First-principles data

## SnC5Si2 (space group I-4)
PET-OMAD-S (machine-learned potential) results
volume: 10 Å³ per atom

## PbHg4SeTe4 (space group R3m)
GAM results
volume: 40 Å³ per atom

## CdPbSeTe (space group P3m1)
HSE06+D3(BJ) results
volume: 32 Å³ per atom

## AlBAs2 (space group P-4m2), +0.8% uniaxial deformation along [001]
MS2 results
volume: 18 Å³ per atom

## Ta9Sn2Pb (space group C2/m)
DFT (LDA) results
volume: 18 Å³ per atom

## Zr4S2Se5Te (space group P3m1)
BEEF-vdW results
volume: 28 Å³ per atom

## HfSn3S6Te2 (space group P3m1)
r2SCAN+D3(BJ)+SOC results
volume: 25 Å³ per atom

## CaIn2Si2 (space group P-3m1)
PET-OMAD-S (machine-learned potential) results
volume: 24 Å³ per atom

## SO3 (sulphur trioxide) (space group P21/c)
rVV10 results
volume: 13 Å³ per atom
lab value: volume = 13.78 Å³/atom (diffraction)

## Mg3CdS4 (space group P-4m2)
SG4 results
volume: 23 Å³ per atom

## Ga2AlSbAs2 (space group Cm)
PET-OMAD-S (machine-learned potential) results
volume: 25 Å³ per atom

## Ta4FeCo (space group I422)
EAM (force field) results
volume: 16 Å³ per atom

## RbSrCaO6I (space group R3)
PET-OMat-S (machine-learned potential) results
volume: 17 Å³ per atom

## HfCuGe (space group P-6m2)
hybrid DFT (HSE06) results
volume: 16 Å³ per atom

## Ir2CdGa (space group P4/mmm)
DFT (r2SCAN) results
volume: 15 Å³ per atom

## Al3GaPAs3 (space group R3m)
DFT-PBEsol results
volume: 22 Å³ per atom

## BaSrAu4Ag2Zn4 (space group C2/m), under 3 GPa pressure
hybrid DFT (HSE06) results
volume: 21 Å³ per atom

## Li5H4F (space group C2/m)
SevenNet-l3i5 (machine-learned potential) results
volume: 8 Å³ per atom

## WO2 (tungsten dioxide) (space group C2/c)
rVV10 results
volume: 12 Å³ per atom
lab value: WO2 (P21/c): volume = 11.09 Å³/atom (diffraction)

## MgZn3Te4 (space group P3m1)
DFT (LDA) results
volume: 28 Å³ per atom

## CuInSSe (space group I212121), -0.75% uniaxial deformation along [001]
hybrid DFT (HSE06) results
volume: 23 Å³ per atom

## MgNi (space group P4/mmm)
SOGGA11 results
volume: 15 Å³ per atom

## CaScSe2 (space group P4/mmm)
DFT (r2SCAN) results
volume: 23 Å³ per atom

## Sc3VO4Br4 (space group Fmm2), under 6 GPa pressure
r2SCAN+D3(BJ)-ATM results
volume: 18 Å³ per atom